DFT results

Calculations on the (100) surface of Ga2AlSb3 [Imm2] (8.7 Å film) with HSE06@PBE yield a theoretical energy band gap of 1.24 eV.
With DFT (PBEsol), we obtain for the (11-20) BAlP2 surface [R3m] (thickness t = 7.0 Å) a theoretical energy band gap of 0.74 eV.
Calculations on Sn3S2Se4 [Cm] with PBE+D3(BJ) yield a theoretical energy band gap of 0.59 eV.
With HSE06@PBE, we obtain for Sb2Te3 [Pnma] a theoretical energy band gap of 0.60 eV. When Sb2Te3 (rhombohedral, R-3m) is measured, the band gap is 0.3 eV.
Calculations on CaBe2As2 [P-3m1] with PBEsol+D3(BJ) yield a theoretical energy band gap of 0.58 eV.
Calculations on NaO3I [P213] with HSE03 yield a theoretical energy band gap of 4.87 eV.
Calculations on the (001) face of valentinite (Sb2O3) (thickness t = 8.1 Å) with DFT (PBEsol) yield a theoretical energy band gap of 2.11 eV. Experimentally, Sb2O3 (Pccn) has an optical gap of 3.32 eV (taking the transition as direct, at an unstated temperature, by diffuse reflectance, on a powder).
With DFT (r2SCAN), we obtain for YTaO4 [P21/c] a theoretical energy band gap of 3.22 eV. Measurements on YTaO4 (phase not stated) find an optical gap of 5.1 eV (undoped, absorption and luminescence spectra).
Calculations on Ba2AlTaO6 [Fm-3m] with GW (G₀W₀@PBE) yield a theoretical energy band gap of 5.23 eV.
Calculations on a (11-20)-oriented film of WN (t ≈ 7 Å, outermost W atoms replaced with Ta) with revPBE yield a theoretical energy band gap of 0.00 eV.
With RPBE, we obtain for HfSiO4 [F-43m] a theoretical energy band gap of 4.75 eV. When HfSiO4 (amorphous) is measured, the band gap is 6.0 eV.
With HSE06@PBE, we obtain for the (100) Ba2CaB2O6 surface [C2/m] (thickness t = 12.6 Å) a theoretical energy band gap of 4.49 eV.
Calculations on a (001)-oriented film of TiCu (t ≈ 12 Å, outermost Ti atoms replaced with Ni) with DFT (PBE) yield a theoretical energy band gap of 0.00 eV.
With DFT-LDA, we obtain for Mo3Se4 [R-3m] a theoretical energy band gap of 0.00 eV. When Mo3Se4 (Chevrel phase, R-3) is measured, the band gap is 0 eV (a metal, no gap).
With DFT (PBE), we obtain for wurtzite BN a theoretical energy band gap of 5.23 eV. Experiment gives BN (hexagonal, P63/mmc) a band gap of 5.96 eV.
Calculations on the (11-20) MnAsO3 surface [R3m] (thickness t = 10.9 Å) with DFT (PBEsol) yield a theoretical energy band gap of 0.00 eV.
Calculations on a freestanding sheet of 2H-WS2 (2-layer) with HSE06@PBE yield a theoretical energy band gap of 2.00 eV. In the lab, WS2 (monolayer, P63/mmc) shows an optical gap of 1.96 eV (monolayer, 300 K, photoluminescence).
With rVV10, we obtain for WMoSe4 [Pmma] a theoretical energy band gap of 0.81 eV. Experimentally, Mo0.5W0.5Se2 (monolayer, P63/mmc) has an optical gap of 1.57 eV (monolayer, 300 K, photoluminescence).
With DFT (r2SCAN), we obtain for the (110) zinc-blende TaC surface (thickness t = 10.2 Å) a theoretical energy band gap of 0.00 eV.
Calculations on the (110) HfBiZn surface [P4/mmm] (thickness t = 9.1 Å) with DFT (PBE) yield a theoretical energy band gap of 0.00 eV.
With hybrid DFT (HSE06), we obtain for the (11-20) surface of MgIn2TiN4 [P-6m2] (8.8 Å film) a theoretical energy band gap of 1.22 eV.
Calculations on ScNbN2Br2 [Pmm2] with DFT-LDA yield a theoretical energy band gap of 0.78 eV.
With DFT (PBEsol), we obtain for the (11-20) surface of GaAl2P3 [P3m1] (5.8 Å film) a theoretical energy band gap of 0.39 eV.
Calculations on A15 Cr3Si with DFT (PBEsol) yield a theoretical energy band gap of 0.00 eV. When it is measured, the band gap is 0 eV (A15, metallic, no gap).
Calculations on TiV2MoO8 [P-1] with BLYP yield a theoretical energy band gap of 0.00 eV.
With AM05, we obtain for LaCu2 [P6/mmm] a theoretical energy band gap of 0.00 eV.
With HSE06@PBE, we obtain for WMoS2Se2 [Pm] a theoretical energy band gap of 1.32 eV. In the lab, WMoS2Se2 (alloy, P63/mmc) shows an optical gap of 1.74 eV (nanostructure, UV-Vis absorbance).
With HSE06@PBE, we obtain for the (001) baddeleyite-type HfO2 surface (thickness t = 5.3 Å) a theoretical energy band gap of 6.05 eV. In experiments on bulk HfO2 (monoclinic, P21/c), the band gap is 5.8 eV.
Calculations on BiSbTe3 [P2/m] with PBE+D3 yield a theoretical energy band gap of 0.21 eV.
Calculations on AgBiPI [R3m] with DFT (PBE) yield a theoretical energy band gap of 0.00 eV.
With DFT (PBEsol), we obtain for a (0001)-oriented film of Ag (t ≈ 12 Å, outermost Ag atoms replaced with Au) a theoretical energy band gap of 0.00 eV.
With hybrid DFT (HSE06), we obtain for Mg2FeNiF8 [Immm] a theoretical energy band gap of 3.26 eV.